Calculated properties

PBE+D3(BJ) run on Ge1 S1 Se1 in P3m1, no. 156 finished: lattice parameter along the a axis = 3.502 Å, length of lattice vector c = 11.74 Å, volumetric mass density = 4.891 g cm⁻³, mean NN distance = 2.495 Å, shortest center-to-vertex distance in the S coordination polyhedron = 2.445 Å, maximum distance from S to its first-shell neighbors = 2.447 Å [expt.: Ge1 S1 Se1 (α): density 4 g/cm³]
DFT (LDA) run on CsBiF4 in R-3m, at 1.5 GPa finished: volume per atom = 18.0 Å³ per atom
DFT (PBE) run on Mn12 P7 Sc1 Zr1 in Pm, no. 6 finished: magnetic moment = 0.22 Bohr magnetons per atom
PBE+D3(BJ) run on Al1 Bi2 Ga1 in P4̄m2, no. 115 finished: minimum optical phonon frequency ω_min at the Γ point (imaginary modes negative) = 31.65 1/cm
DFT (PBE) run on Cr1 F6 Fe1 Na2 in C2/m, no. 12, (001) biaxial strain, ε = -2% finished: volume per atom = 12.2 Å³ per atom
PET-OMat-S (machine-learned potential) run on Ge3 Pb1 in Cmcm, no. 63 (remark: without LO-TO splitting) finished: highest-frequency Γ mode without LO–TO splitting = 240 1/cm
GFN1-xTB (tight binding) run on Mo1 S4 W1, atomically thin sheet, uniaxial strain of +1.6% parallel to the shortest primitive vector (remark: without LO-TO splitting) finished: highest-frequency Γ mode without LO–TO splitting = 429 1/cm
DFT (PBEsol) run on Pb1 Th1 in R3̄m, no. 166 finished: bulk elastic modulus = 69 GPa
GFN1-xTB (tight binding) run on GeSi4C in P3m1, +2% biaxial strain in the (0001) plane, other dimensions held finished: electronic DOS in a window of about ±0.2 eV centered on the Fermi energy = 0.032 states/eV per atom, strain energy = 9.062 meV atom⁻¹, mean in-plane stress σ∥ (positive = tensile) = 4.216 GPa
DFT (PBEsol) run on Ge5S2Se3 in C2/m finished: volume per atom = 20.5 Å³ per atom
optB88-vdW run on Pb4 S2 Se1 Te1 in P2/m, no. 10 (remark: doubtful) finished: mh* (harmonic average over directions) = 0.139 m0
PBE+U run on Cr2 O7 Rb2 Sc2 in P3̄m1, no. 164 finished: volume per atom = 21.2 Å³ per atom
DFT (PBEsol) run on Cd2 Mn1 S4 Zn1 in Cm, no. 8 finished: maximum spin magnetic moment on a single atom = 4.378 Bohr magnetons
DFT (r2SCAN) run on ZrIr3B2 in P6/mmm finished: electronic DOS in a window of about ±0.2 eV centered on the Fermi energy = 0.358 states/eV per atom
MACE-MPA-0 (machine-learned potential) run on Ir5 Mo7 Pt3 W1 in Pm, no. 6 (remark: without LO-TO splitting) finished: highest-frequency Γ mode without LO–TO splitting = 218 1/cm
SevenNet-l3i5+D3(BJ) (machine-learned potential) run on LaYO3 in P3m1 (remark: without LO-TO splitting) finished: highest-frequency Γ mode without LO–TO splitting = 483 1/cm
WC run on Al1 As1 Co2 Gd2 in P4mm, no. 99 finished: magnetic moment = 2.47 Bohr magnetons per atom
DFT (PBE) run on bcc iron in Im3̄m, no. 229 finished: volume per atom = 11.3 Å³ per atom [expt.: volume 11.64 Å³/atom (10 K, diffraction)]
rigid-ion Morse (force field) run on O4 Si1 Sn1 in R3̄m, no. 166 finished: volume per atom = 22.5 Å³ per atom
DFT (r2SCAN) run on Cd1 Hg2 S4 Sn1 in Pmmm, no. 47 finished: electronic DOS in a window of about ±0.2 eV centered on the Fermi energy = 0.172 states/eV per atom
r2SCAN+rVV10 run on As1 Pb1 Se1, atomically thin sheet finished: conduction band minimum below the vacuum level = 5.03 eV
DFT (r2SCAN) run on Ge3C2S2 in P3, +2% biaxial strain in the (0001) plane finished: strain energy = 1.649 meV atom⁻¹, mean in-plane stress σ∥ (positive = tensile) = 0.736 GPa
PET-OMat-S (machine-learned potential) run on C1 Ge3 Ru4 in R3, no. 146 finished: volume per atom = 13.8 Å³ per atom
DFT (PBE) run on As1 Ba2 Cl2 Cs1 in P6̄m2, no. 187, ε = +2.25% along [112̄0], all other strain components zero finished: mean NN distance = 3.393 Å, shortest center-to-vertex distance in the Cs coordination polyhedron = 3.528 Å, maximum distance from Cs to its first-shell neighbors = 3.529 Å
PET-OMat-S (machine-learned potential) run on tetragonal LaVO4 in I41/amd, +1% biaxial strain in the (100) plane finished: strain energy = 2.429 meV atom⁻¹, mean in-plane stress σ∥ (positive = tensile) = 2.422 GPa
MACE-MPA-0 (machine-learned potential) run on C4 Si3 Sn1 in P4̄3m, no. 215, (111) biaxial strain, ε = -1% finished: volume per atom = 11.6 Å³ per atom
DFT (PBEsol) run on Ge1 O3 Ti1 in P4mm, no. 99 (remark: doubtful) finished: me* = 1.16 m0
DFT (PBEsol) run on Cd1 Mg2 S4 Zn1 in P4/mmm, no. 123 (remark: without LO-TO splitting) finished: highest-frequency Γ mode without LO–TO splitting = 296 1/cm
DFT (PBE) run on MnFePtPd in Pmmm, on the lattice of MnFePtNi finished: calculated bandgap = 0.00 eV
DFT (PBE) run on Bi1 In2 P1 in P3m1, no. 156 finished: volume per atom = 33.1 Å³ per atom
DFT (PBE) run on C1 Se6 Sn2 in C222, no. 21 finished: calculated bandgap = 0.00 eV
hybrid DFT (HSE06) run on S1 Se3 Te1 Zn5 in Imm2, no. 44, (001) biaxial strain, ε = +3% finished: calculated smallest valence-to-conduction band gap at the same k-point = 2.229 eV